Compound  Symmetry  Case  lab value  Functional  Remark  Result
Si4CGe3  Pm  neutral C vacancy (site 2 of 2), 32-atom cell, from the pure elements  -  PW91  doubtful: it includes the strain energy of another functional's geometry  formation energy E_f 0.24 eV
hexagonal GaTe  P63/mmc  sheet, 3 layers  -  rev-vdW-DF2  -  average nearest-neighbor distance ⟨d_NN⟩ 2.571 Å; geometric thickness (center to center of the outermost atoms) 21.90 Å; average interlayer spacing 8.444 Å
monoclinic GeSi2N4  P21/m  -  -  mBJ  -  theoretical max. energy gap near E_F 4.736 eV; theoretical energy gap between occupied and unoccupied states 4.736 eV
BP  P63/mmc  sheet, 2 layers  -  rev-vdW-DF2  -  average nearest-neighbor distance ⟨d_NN⟩ 1.853 Å; geometric thickness (center to center of the outermost atoms) 3.578 Å; average interlayer spacing 3.576 Å
alpha-WO3  P4/ncc  (100)-oriented surface, slab thickness = 7.9 Å  bulk WO3 (P21/c): smallest direct gap = 3.5 eV (direct optical gap, photoelectrochemical)  PBE  -  theoretical minimum direct band gap 1.639 eV
fcc Ir  -  -  -  PBE+rVV10L  -  density of electronic states g(E) within roughly 0.2 eV on either side of the Fermi level 0.893 states/eV per atom; average band velocity magnitude at E_F 8.053 10⁵ m/s
tetragonal LiAlTe2  I-42d  -  a = 6.351, c = 11.691 Å  PBEsol  -  calculated density 4.064 g/cc; average nearest-neighbor distance ⟨d_NN⟩ 2.653 Å; a-axis length 6.341 Å; unit-cell edge length c 11.75 Å; average nearest-neighbor distance around Al (CN = 4) 2.624 Å
monoclinic ZrTiO4  P21/m  (010)-oriented surface, slab thickness = 3.6 Å  -  WC  doubtful: it includes the strain energy of another functional's geometry  surface energy 0.64 J m-2